DFT results

Formula, Symmetry, System, Theory, Volume [Å³ per atom], measured
MAX-phase Mo2GaC, -, -, HSE, 13, -
IrPdCuGa, F-43m, -, HSE12s, 13, -
GaAlNP, P3m1, -, HSE, 15, -
Pd3Zn, I4/mmm, -, HSE, 15, -
TiZn2, P-62m, -, SevenNet-0 (machine-learned potential), 15, TiZn2 (P63/mmc): volume = 15.19 Å³/atom (diffraction)
CaIrPd, Imma, -, PET-OMAD-S (machine-learned potential), 18, -
ordered In0.5Ga0.5P0.75Sb0.25, Cmm2, -, HSE, 25, -
YSI, Pmmn, -, HSE06+D3, 35, -
CaLa2Ga3, P4/mmm, -, OFR2, 25, -
Hg2SnSiAs4, I-4, +2% biaxial strain in the (001) plane, Hartree-Fock+SOC, 28, -
ScIrGa, P-6m2, -, HSEsol+SOC, 16, -
Zr3Ru6Sn2Ge, Immm, -, PET-OMat-S (machine-learned potential), 16, -
SrAgSi3, I4mm, "(110) biaxial strain, ε = +2.4%", PET-MAD-S 1.6 (machine-learned potential), 20, -
Sn3Si5GeC3, Cm, "(001) biaxial strain, ε = +1.5%", HISS+SOC, 18, -
ordered Hf0.5Ti1.5Zn, P4mm, -, r²SCAN, 17, -
barium selenide (BaSe), R3m, -, PET-OMat-S (machine-learned potential), 37, BaSe (Fm-3m): volume = 35.94 Å³/atom (diffraction)
Heusler TiCu2Al, -, -, PET-OMat-S (machine-learned potential), 14, volume = 13.66 Å³/atom (diffraction)
tellurium dioxide (TeO2), Fdd2, 10 GPa, HSE, 13, TeO2 (P41212) at ambient pressure: volume = 14.70 Å³/atom (diffraction)
Y3Sc3PtSi2, P-62m, -, PET-MAD-S 1.6 (machine-learned potential), 23, -
divanadium hydride (V2H), C222, -, PET-OMAD-S (machine-learned potential), 9, -
MgCu2SnTe4, P-42m, -, MS-PBEl, 30, -
LiHgBr3, C2/m, -, PBEsol+D3(BJ), 26, -
ordered InP0.5Sb0.5, P3m1, -, GGA-PBEsol, 30, -
TiNb2Ga, P4_2/mmc, -, HSEsol, 16, -